Simulation summary

According to DFT (PBE), CoLaPtSi₂ in I4̄m2 has a total magnetic moment per atom of 0.20 μB/atom. At the DFT (PBEsol) level, CdMgTe₂ in P4̄m2 (remark: without LO-TO splitting) shows a highest Γ-point phonon frequency of 255 cm⁻¹. According to PET-MAD-S 1.6 (machine-learned potential), La2O3 in P-3m1 (+2.4% biaxial strain in the (10-10) plane) (remark: without LO-TO splitting) has a highest Γ-point phonon frequency of 432 cm⁻¹. Measurements on unstrained La2O3 (P-3m1) find a highest zone-centre phonon of 408 cm⁻¹ (single crystal, Raman spectroscopy). According to DFT (PBEsol), BaCa2Ti3O9 in Cmmm has an enthalpy of formation of -3.21 eV per atom.